Task: estimate the DFT (r2SCAN) result for GeSi<sub>7</sub>C<sub>2</sub> [R3m] (-1.5% biaxial strain in the (11-20) plane).
Answer: lattice constant a 3.541 Å, lattice constant c 43.81 Å, density 3.034 g/cm³, mean distance to the nearest neighbour 2.101 Å, shortest distance from Ge to its first shell of neighbours 1.977 Å and longest distance from Ge to its first shell of neighbours 2.152 Å

Q: What does DFT (PBEsol) give for MnCoZn<sub>2</sub> [I4/mmm]?
A: The lattice constant a is 3.637 Å, the lattice constant c is 7.406 Å, the density is 8.292 g/cm³, the mean distance to the nearest neighbour is 2.572 Å, the shortest distance from Mn to its first shell of neighbours is 2.572 Å and the longest distance from Mn to its first shell of neighbours is 2.595 Å.

Q: What does DFT (r2SCAN) give for In<sub>2</sub>Bi<sub>3</sub>Sb [P-6m2] (-4.5% uniaxial strain along [0001]) (remark: doubtful: the k-mesh, or the interpolation on it, may be too coarse)?
A: The lattice constant a is 5.737 Å, the lattice constant c is 6.212 Å, the density is 9.175 g/cm³, the mean distance to the nearest neighbour is 3.098 Å, the shortest distance from Bi to its first shell of neighbours is 3.106 Å and the longest distance from Bi to its first shell of neighbours is 3.663 Å.

Q: What does DFT (r2SCAN) give for MgCdHg<sub>2</sub>Se<sub>4</sub> [P3m1] (-1% biaxial strain in the (0001) plane)?
A: The lattice constant a is 4.288 Å, the lattice constant c is 28.45 Å, the density is 6.258 g/cm³, the mean distance to the nearest neighbour is 2.631 Å, the shortest distance from Mg to its first shell of neighbours is 2.574 Å and the longest distance from Mg to its first shell of neighbours is 2.596 Å.

Q: What does DFT (r2SCAN) give for TiWRu<sub>3</sub>Co<sub>2</sub>Ni [I2<sub>1</sub>2<sub>1</sub>2<sub>1</sub>] (at 4 GPa)?
A: The lattice constant a is 5.225 Å, the lattice constant b is 5.226 Å, the lattice constant c is 14.75 Å, the density is 11.73 g/cm³, the mean distance to the nearest neighbour is 2.556 Å and the shortest distance from Ru to its first shell of neighbours is 2.562 Å.

Q: What does DFT (r2SCAN) give for Co2AgCuAl6 [P3m1] (at 3 GPa)?
A: The lattice constant a is 4.046 Å, the lattice constant c is 10.08 Å, the density is 5.242 g/cm³, the mean distance to the nearest neighbour is 2.383 Å, the shortest distance from Co to its first shell of neighbours is 2.320 Å and the longest distance from Co to its first shell of neighbours is 2.769 Å.

Q: What does DFT (PBEsol) give for Co<sub>8</sub>InSiAl<sub>6</sub> [Fmmm] (spins ferromagnetic)?
A: The lattice constant a is 5.784 Å, the lattice constant b is 8.034 Å, the lattice constant c is 15.96 Å, the density is 6.952 g/cm³ and the mean distance to the nearest neighbour is 2.437 Å.

Q: What does DFT (r2SCAN) give for W<sub>4</sub>Mo<sub>3</sub> [I4/mmm] (-1% uniaxial strain along [110])?
A: The lattice constant a is 3.155 Å, the lattice constant c is 22.20 Å, the density is 15.38 g/cm³, the mean distance to the nearest neighbour is 2.723 Å, the shortest distance from W to its first shell of neighbours is 2.723 Å and the longest distance from W to its first shell of neighbours is 2.753 Å.

Task: estimate the DFT (PBEsol) result for Hf<sub>4</sub>Fe<sub>4</sub>Cu<sub>2</sub>Rh<sub>2</sub>AlIn<sub>3</sub> [Fmm2] (+1% biaxial strain in the (001) plane).
Answer: lattice constant a 8.841 Å, lattice constant b 8.868 Å, lattice constant c 12.41 Å, density 11.21 g/cm³, mean distance to the nearest neighbour 2.640 Å and shortest distance from Al to its first shell of neighbours 2.578 Å

Q: What does DFT (r2SCAN) give for Cs3PbSb3 [Cm]?
A: The lattice constant a is 19.29 Å, the lattice constant b is 4.479 Å, the lattice constant c is 7.554 Å, the density is 4.977 g/cm³, the mean distance to the nearest neighbour is 3.360 Å and the β of the conventional cell is 96.84 °.

Task: estimate the rev-vdW-DF2 result for WMo<sub>3</sub>Se<sub>3</sub>Te<sub>5</sub> [P3m1] (-1.5% biaxial strain in the (0001) plane).
Answer: lattice constant a 3.396 Å, lattice constant c 27.58 Å, density 8.120 g/cm³, mean distance to the nearest neighbour 2.634 Å, shortest distance from W to its first shell of neighbours 2.716 Å and longest distance from W to its first shell of neighbours 2.718 Å

Task: estimate the DFT (PBEsol) result for Fe<sub>5</sub>Ir<sub>4</sub> [I4/mmm] (remark: not the ground state).
Answer: lattice constant a 7.796 Å, lattice constant c 3.614 Å, density 15.85 g/cm³, mean distance to the nearest neighbour 2.550 Å, shortest distance from Fe to its first shell of neighbours 2.521 Å and longest distance from Fe to its first shell of neighbours 2.637 Å

Q: What does hybrid DFT (HSE06) give for K<sub>3</sub>AuSn<sub>4</sub> [Pmmn] (at 3 GPa)?
A: The lattice constant a is 6.769 Å, the lattice constant b is 11.76 Å, the lattice constant c is 6.463 Å, the density is 5.093 g/cm³, the mean distance to the nearest neighbour is 2.962 Å and the shortest distance from Sn to its first shell of neighbours is 2.758 Å.

Q: What does DFT (r2SCAN) give for Au<sub>3</sub>AgIn<sub>3</sub>Sb<sub>2</sub> [I-4m2] (-2% biaxial strain in the (110) plane)?
A: The lattice constant a is 4.747 Å, the lattice constant c is 19.03 Å, the density is 9.976 g/cm³, the mean distance to the nearest neighbour is 2.810 Å, the shortest distance from Sb to its first shell of neighbours is 2.832 Å and the longest distance from Sb to its first shell of neighbours is 3.445 Å.

Q: What does HSE06+D3 give for NbSeSH [R3m] (-1.5% uniaxial strain along [11-20])?
A: The lattice constant a is 3.341 Å, the lattice constant c is 19.41 Å, the density is 5.497 g/cm³, the mean distance to the nearest neighbour is 2.217 Å, the shortest distance from S to its first shell of neighbours is 2.487 Å and the longest distance from S to its first shell of neighbours is 2.564 Å.

Q: What does DFT (PBEsol) give for Ir2Co8NiPt [C2]?
A: The lattice constant a is 8.392 Å, the lattice constant b is 7.623 Å, the lattice constant c is 4.401 Å, the density is 13.30 g/cm³, the mean distance to the nearest neighbour is 2.477 Å and the β of the conventional cell is 100.1 °.

Task: estimate the DFT (r2SCAN) result for monoclinic scandium oxide fluoride [P2<sub>1</sub>/c].
Answer: lattice constant a 5.184 Å, lattice constant b 5.159 Å, lattice constant c 5.252 Å, density 3.837 g/cm³, mean distance to the nearest neighbour 2.094 Å and β of the conventional cell 99.81 °
Experiment gives ScOF (P21/c) a = 5.167, b = 5.147, c = 5.248 Å (experimental cell quoted from Mater. Res. Bull. 14, on the paper's own axes).

Task: estimate the hybrid DFT (HSE06) result for delafossite CuAlO2 [R-3m] (+3% uniaxial strain along [1-100]) (remark: doubtful: the result may have an error that comes from the set-up or the analysis).
Answer: lattice constant a 2.913 Å, lattice constant c 16.91 Å, density 4.998 g/cm³, mean distance to the nearest neighbour 1.876 Å, shortest distance from O to its first shell of neighbours 1.865 Å and mean transverse strain -0.358 %
In experiments on unstrained CuAlO2 (3-layer polytype, R-3m), a = 2.86, c = 16.94 Å (powder). In experiments on unstrained CuAlO2 (rhombohedral, R-3m), the density is 5.104 g/cm³ (X-ray).

Task: estimate the r2SCAN+D3(BJ) result for C<sub>2</sub>H<sub>2</sub>N<sub>2</sub>S [Pnma].
Answer: lattice constant a 9.779 Å, lattice constant b 6.036 Å, lattice constant c 6.631 Å, density 1.461 g/cm³, mean distance to the nearest neighbour 1.191 Å and shortest distance from H to its first shell of neighbours 1.017 Å

Task: estimate the HSE06+D3 result for LiCdI<sub>3</sub> [C2/m] (+1.6% uniaxial strain along [100]).
Answer: lattice constant a 14.90 Å, lattice constant b 4.326 Å, lattice constant c 11.96 Å, density 4.320 g/cm³, mean distance to the nearest neighbour 2.810 Å and shortest distance from Li to its first shell of neighbours 2.844 Å

Q: What does hybrid DFT (HSE06) give for 6H-carborundum [P6<sub>3</sub>mc]?
A: The lattice constant a is 3.072 Å, the lattice constant c is 15.07 Å, the density is 3.244 g/cm³, the mean distance to the nearest neighbour is 1.881 Å, the shortest distance from C to its first shell of neighbours is 1.880 Å and the longest distance from C to its first shell of neighbours is 1.889 Å.
In the lab, SiC (P63mc) shows a = 3.082, c = 15.12 Å (α, 298 K) and a density of 3.21 g/cm³ (6H, calculated from cell, X-ray).

Task: estimate the r2SCAN+rVV10 result for CdSnSSe [P6<sub>3</sub>mc].
Answer: lattice constant a 4.147 Å, lattice constant c 15.66 Å, density 4.874 g/cm³ and mean distance to the nearest neighbour 2.602 Å

Task: estimate the DFT (r2SCAN) result for RuNi<sub>2</sub>Al<sub>3</sub> [P-3m1].
Answer: lattice constant a 4.106 Å, lattice constant c 5.052 Å, density 6.740 g/cm³ and mean distance to the nearest neighbour 2.504 Å

Task: estimate the DFT (r2SCAN) result for TiRh<sub>4</sub>Zn<sub>2</sub>Ge [P4/mmm] (-1% biaxial strain in the (001) plane).
Answer: lattice constant a 4.167 Å, density 10.19 g/cm³ and mean distance to the nearest neighbour 2.586 Å

Q: What does r2SCAN+D3(BJ) give for C10H10Cl4N2Pt [C2/m] (at 1.5 GPa)?
A: The lattice constant a is 9.824 Å, the lattice constant b is 11.50 Å, the lattice constant c is 6.651 Å, the density is 2.839 g/cm³, the mean distance to the nearest neighbour is 1.321 Å and the shortest distance from H to its first shell of neighbours is 1.030 Å.
In experiments on C10H10Cl4N2Pt (C2/m), b = 11.695 Å (single crystal, 173 K, single-crystal X-ray diffraction, on the paper's own axes).

Q: What does r2SCAN+rVV10 give for GeSb<sub>4</sub>Se<sub>7</sub> [P-3m1]?
A: The lattice constant a is 4.019 Å, the lattice constant c is 22.54 Å, the density is 5.860 g/cm³, the mean distance to the nearest neighbour is 2.812 Å, the shortest distance from Se to its first shell of neighbours is 2.788 Å and the longest distance from Se to its first shell of neighbours is 2.998 Å.

Task: estimate the DFT (r2SCAN) result for Hf<sub>7</sub>AlC<sub>2</sub>N<sub>2</sub> [Pmm2].
Answer: lattice constant a 3.267 Å, lattice constant b 7.585 Å, lattice constant c 7.380 Å, density 12.06 g/cm³, mean distance to the nearest neighbour 2.182 Å and shortest distance from Al to its first shell of neighbours 2.033 Å

Task: estimate the hybrid DFT (HSE06) result for Ga2Al2NP3 [Cm] (+2% biaxial strain in the (100) plane).
Answer: lattice constant a 12.12 Å, lattice constant b 3.736 Å, lattice constant c 6.497 Å, density 3.451 g/cm³, mean distance to the nearest neighbour 2.166 Å and shortest distance from Al to its first shell of neighbours 1.954 Å

Task: estimate the DFT (r2SCAN) result for Zr<sub>2</sub>PtNiSi<sub>4</sub> [Pm].
Answer: lattice constant a 6.039 Å, lattice constant b 3.055 Å, lattice constant c 6.882 Å, density 7.173 g/cm³, mean distance to the nearest neighbour 2.496 Å and β of the conventional cell 90.21 °

Task: estimate the DFT (PBEsol) result for Mn<sub>3</sub>Ir [I4/mmm] (+2.4% biaxial strain in the (001) plane).
Answer: lattice constant a 3.658 Å, lattice constant c 13.97 Å, density 12.68 g/cm³, mean distance to the nearest neighbour 2.511 Å, shortest distance from Ir to its first shell of neighbours 2.523 Å and longest distance from Ir to its first shell of neighbours 2.587 Å
Experiment gives unstrained Mn3Ir (L12 (AuCu3 type), Pm-3m) a density of 11070 kg/m³.

Q: What does DFT (r2SCAN) give for CaRu<sub>2</sub>S<sub>5</sub>O [Cm] (-1% uniaxial strain along [100])?
A: The lattice constant a is 6.248 Å, the lattice constant b is 10.68 Å, the lattice constant c is 4.491 Å, the density is 4.641 g/cm³, the mean distance to the nearest neighbour is 2.150 Å and the shortest distance from Ca to its first shell of neighbours is 2.222 Å.

Q: What does HSE06+D3 give for Kr [Fm-3m]?
A: The lattice constant a is 6.070 Å, the density is 2.489 g/cm³ and the mean distance to the nearest neighbour is 4.292 Å.
Experimentally, it has a = 5.72 Å (fcc, 58 K). Experimentally, Kr (solid, Fm-3m) has a density of 3.13 g/cm³ (solid).